Calculated properties

vdW-DF-cx gives a sheet of rhombohedral CrCl3 (space group R-3) (1 layer) a hole mass (harmonic mean over directions) of 2.946 m_e and a largest spin moment on one atom of 2.955 μB. BEEF-vdW gives SnPd$_5$ (space group Cmme, no. 67) a density of states within about 0.4 eV of the Fermi level of 0.793 states/eV per atom. LDA gives the (110) surface of HfTaMn2 (space group P4/mmm) (8.7 Å film) a magnetic moment of 0.39 μB/atom. WC gives AlPd$_3$ (space group P4/mbm, no. 127) a density of states within about 0.4 eV of the Fermi level of 0.619 states/eV per atom. r²SCAN predicts that a (010)-oriented LiC$_2$HO$_2$ surface (space group P-1, no. 2) (9.4 Å film) has an electron affinity of 3.19 eV. GGA-PBEsol predicts that the point defect W$_{\mathrm{As}}$ (3-fold site) in As$_2$Se$_3$ (space group C2/m, no. 12) (1 in 12) (remark: doubtful: the moment doesn't fit the electron count, so bands are partly filled on this k-mesh) has a net spin moment of the cell of 2.718 μB and a largest spin moment on one atom of 2.032 μB. vdW-DF2 predicts that the (10-10) surface of ZnPbF6 (space group R-3) (7.6 Å film) has an ionization potential of 8.95 eV. HISS gives Mn2Fe2CoPd2Ni (space group Fmmm) a theoretical band gap of 0.00 eV. HSE06+D3 gives ordered Zr$_{0.5}$Ti$_{0.5}$S$_2$ (space group P2/m, no. 10) a lattice constant a of 5.903 Å, a lattice constant b of 3.529 Å, a lattice constant c of 6.116 Å, a density of 3.484 g/cm³, a mean distance to the nearest neighbour of 2.447 Å and a β of the conventional cell of 90.09 °. GGA-PBEsol predicts that a (100)-oriented BiSnCuTe$_3$ surface (space group P2$_1$/m, no. 11) (9.0 Å film) has a mean distance to the nearest neighbour of 2.800 Å, a distance between the film's outermost nuclei of 7.284 Å and a shortest distance between two atoms of 2.564 Å. HISS predicts that Ag substituting for Cu (site 1 of 3) in Ca4Cu3Al (space group Pmm2) (1 in 12) has a density of states within about 0.4 eV of the Fermi level of 0.515 states/eV per atom. rVV10 predicts that a two-dimensional structure of NpOI (space group P4/nmm, no. 129) (1 layer) has a formation energy of -2.46 eV/atom. r²SCAN predicts that the neutral point defect V$_{\mathrm{Si}}$ in Al$_3$Co$_3$Si (space group R-3m, no. 166) (28-atom cell) has a mean outward shift of the defect site's first shell of neighbours of 0.075 Å and a largest shift of a host atom of 0.075 Å. DSH predicts that the point defect B$_{\mathrm{C}}$ (site 1 of 2) in La$_2$NaC$_3$O$_9$F (space group P-6m2, no. 187) (1 in 9) has a theoretical widest gap near the Fermi level of 5.072 eV, a theoretical gap between filled and empty levels of 3.542 eV, a net spin moment of the cell of 1 μB and a largest spin moment on one atom of 0.285 μB. r2SCAN+SOC gives the point defect Zn$_{\mathrm{In}}$ (16-fold site) in In$_6$Cu$_7$ (space group R-3m, no. 166) (1 in 24) a density of states within about 0.4 eV of the Fermi level of 0.320 states/eV per atom. r2SCAN+SOC predicts that a (010)-oriented TiZr$_2$N$_2$ surface (space group C2/m, no. 12) (4.6 Å film) (remark: doubtful: it includes the strain energy of another functional's geometry) has a surface energy of 1.68 J/m2. vdW-DF-cx gives the point defect Cd$_{\mathrm{Zn}}$ in ordered Mg$_{0.6}$Zn$_{0.4}$ (space group C2/m, no. 12) (1 in 12) (remark: doubtful: it includes the strain energy of another functional's geometry) a substitution energy of 0.08 eV. r²SCAN predicts that the point defect Nb$_{\mathrm{Zr}}$ in Fe$_3$MoZr$_2$ (space group R-3m, no. 166) (1 in 12) has a density of states within about 0.4 eV of the Fermi level of 0.720 states/eV per atom, a spin polarisation near the Fermi level of 0.83 %, a net spin moment of the cell of 0.398 μB and a largest spin moment on one atom of 2.532 μB. GGA-PBEsol predicts that a (110)-oriented Ti$_3$NbHfC$_5$ surface (space group I4mm, no. 107) (4.4 Å film) has a theoretical band gap of 0.00 eV. HISS predicts that a (110)-oriented tetragonal GeP surface (space group I4mm, no. 107) (10.0 Å film) has a theoretical band gap of 0.00 eV. Experiment gives bulk GeP (C2/m) a band gap of 0.9 eV. HSE predicts that the (11-20) surface of CrNbCN (space group R3m) (4.6 Å film) has a density of states within about 0.2 eV of the Fermi level of 0.210 states/eV per atom, a spin polarisation near the Fermi level of 43.32 % and a largest spin moment on one atom of 2.341 μB. r²SCAN predicts that the point defect Cd$_{\mathrm{Zn}}$ in ZnLa$_2$BaS$_5$ (space group I4/mcm, no. 140) (1 in 4) has a lattice constant a of 8.017 Å, a lattice constant c of 13.84 Å, a mean distance from the doped site to its 4 nearest neighbours of 2.435 Å and a change in volume per atom of 1.432 %. HSE predicts that the (11-20) surface of PtCu2 (space group P-3m1) (8.0 Å film) has a theoretical band gap of 0.00 eV. r²SCAN gives a (010)-oriented GaPd$_2$Ca$_2$ surface (space group C2/c, no. 15) (8.5 Å film) a work function of 3.25 eV. GGA-PBEsol gives a (10-10)-oriented GaPdU surface (space group P-62m, no. 189) (5.9 Å film) a work function of 3.20 eV. MACE-MPA-0 (machine-learned potential) predicts that Zr$_6$C$_4$NO (space group C2/m, no. 12) has a transverse speed of sound in a polycrystal of 4.905 km/s and an elastic Debye temperature of 690.5 K. r²SCAN predicts that AlAuMg$_2$ (space group Fmmm, no. 69) has a density of states within about 0.4 eV of the Fermi level of 0.315 states/eV per atom and an energy of mixing from Mg3Al and Au3Al in the I4/mmm structure of -251.4 meV/atom. HSE predicts that a (10-10)-oriented Al$_3$CoSc$_2$ surface (space group P6$_3$/mmc, no. 194) (4.5 Å film) has a theoretical band gap of 0.00 eV. HSE gives a (110)-oriented ZnAgZr$_4$ surface (space group P4/mmm, no. 123) (4.6 Å film) (remark: doubtful: it includes the strain energy of another functional's geometry) a surface energy of 1.73 J/m2. GGA-PBEsol gives the (110) surface of CoPt2Ni (space group Pmm2) (8.6 Å film) a surface energy of 1.99 J/m2. LDA predicts that Sb4S3Te3 (space group P2/m) (remark: doubtful: it includes the strain energy of another functional's geometry) has a formation energy of -0.21 eV/atom. PBEsol+D3 predicts that AlBPSb (space group P3m1, no. 156) has a volume of 19.3 Å³/atom.